Computed values

According to r2SCAN+rVV10, K₂HgBr₂F₂ (space group I4/mmm, no. 139) has a volume of 24.3 Å³/atom.

According to r²SCAN, Au3In2Sn2 (space group C2/m) has a volume of 23.9 Å³/atom.

At the r²SCAN level, K₃NpV₂S₆ (space group C2/m, no. 12) shows a volume of 22.7 Å³/atom.

According to r²SCAN, La₃Hf (space group I4/mmm, no. 139) has a volume of 31.8 Å³/atom.

At the r2SCAN+rVV10 level, Ca4BiI5 (space group C2/m) shows a volume of 38.3 Å³/atom.

At the r²SCAN level, K₃FeO₂ (space group P4₁2₁2, no. 92) shows a volume of 22.2 Å³/atom. In experiments on it, the volume is 21.39 Å³/atom (diffraction).

According to r²SCAN, Mg₂Sc₃CrS₈ (space group R-3m, no. 166) has a volume of 20.9 Å³/atom.

According to r²SCAN, Ni₂FeAl (space group I4/mmm, no. 139) has a volume of 11.6 Å³/atom.

At the r²SCAN level, MnRh₇ (space group Fm-3m, no. 225) shows a volume of 13.7 Å³/atom.

At the r²SCAN level, dinickel nitride (Ni₂N) (space group P4/mmm, no. 123) shows a volume of 9.3 Å³/atom.

According to r2SCAN+U, Ba₂CuTi₂F₁₄ (space group C2/c, no. 15) has a volume of 14.5 Å³/atom.

According to r²SCAN, BaSr2LaPd (space group P4/mmm) has a volume of 44.6 Å³/atom.